corundum-type V2O3 [R-3c]; MS-B86bl; volume 10.3 Å³/atom; vs expt.: volume = 9.88 Å³/atom (diffraction)
ZrNi2Ge [P6_3/mmc, #194], +0.8% (0001) biaxial strain; r²SCAN; εzz (z normal to the (0001) plane) -0.589 %